Simulation summary

Crystal; Space group; Case; Functional; Remark; Result; measured
Ge3Te4; -; (001) film, about 12 Å thick; PBEsol; -; "a 3.935 Å; length of lattice vector b 15.40 Å; average nearest-neighbor distance 2.805 Å; thickness between the outermost atoms 10.04 Å"; -
monoclinic In2GaAl4P7; Cm; neutral V_Al defect (site 4 of 4), 28-site supercell; PBEsol; -; "mean radial shift ⟨Δr⟩ of the defect's first neighbours (negative if inward) -0.166 Å; maximum host-atom displacement Δr_max 0.319 Å"; -
Ru4GeSi3; P4/mmm; (110) surface, 10.4 Å film; SG4; doubtful: it includes the strain energy of another functional's geometry; E_surf 1.94 J m-2; -
rhombohedral Li2TaBiO6; R3; Ti_Ta defect, 1/4 substitution; TASK; -; "theoretical widest gap in the density of states around EF 2.130 eV; theoretical gap between the highest occupied and lowest unoccupied levels 0.000 eV"; -
tetragonal BaPb3Se4; P4/mmm; -; r²SCAN; -; average volume per atom 31.4 Å^3/atom; -
monoclinic TeSe2; C2/m; free-standing 2D crystal, 1L nanosheet; MVS; -; ionisation energy 5.74 eV; -
cubic K4Ta3NbO12; Im-3m; neutral V_O defect (next to 1 Nb and 1 Ta), 40-site supercell, all Δμ = 0 relative to the elemental phases; r²SCAN; -; formation enthalpy 6.20 eV; -
orthorhombic InGaB2P4; Amm2; Hf_In defect, 1/4 substitution; LDA; doubtful: it includes the strain energy of another functional's geometry; ΔE_sub -0.47 eV; -
monoclinic Tl3SCl; C2/m; Ca_Tl defect (next to 3 S), 1/18 substitution; r2SCAN+rVV10+SOC; -; "theoretical widest gap in the density of states around EF 0.413 eV; theoretical gap between the highest occupied and lowest unoccupied levels 0.000 eV"; -
orthorhombic sodium bifluoride; Pnnm; (001) face, 6.9 Å slab; LDA; -; ionisation energy 8.44 eV; -
tetragonal zinc aluminum selenide; I-42m; Sn_Al defect, 1/10 substitution; HSE06; -; "theoretical widest gap in the density of states around EF 1.370 eV; theoretical gap between the highest occupied and lowest unoccupied levels 0.632 eV; M_tot per cell 1 Bohr magnetons; maximum spin magnetic moment on a single atom 0.181 Bohr magnetons"; undoped ZnAl2Se4 (I-4): band gap = 3.52 eV (13 K, optical energy gap)
tetragonal BPSe4; I-4; -; PBEsol; -; "directionally averaged hole effective mass (harmonic mean) 0.372 m_0; G_VRH 20.39 GPa; Young's modulus E in the Hill approximation 50.07 GPa; single-crystal elastic constant C11 59.47 GPa; single-crystal elastic constant C12 -0.18 GPa"; -
orthorhombic Pb3CdSSe3; Imm2; free-standing 2D crystal, 2L; HSE06; doubtful; ionisation energy 4.82 eV; -
trigonal UCu2As2; P-3m1; -; rVV10; -; "average DOS within approximately ±0.2 eV of the Fermi level 0.605 states/eV per atom; spin polarization near the Fermi level 98.37 %; maximum spin magnetic moment on a single atom 1.858 Bohr magnetons"; -
monoclinic Sr2CN2ClBr; Cm; S_Cl defect, 1/6 substitution; TASK; -; "theoretical widest gap in the density of states around EF 5.060 eV; theoretical gap between the highest occupied and lowest unoccupied levels 1.098 eV"; -
tetragonal MgRh2PdB; P4/mmm; neutral Pd_Rh defect, 30-site supercell, all Δμ = 0 relative to the elemental phases; PBEsol; -; formation enthalpy -0.47 eV; -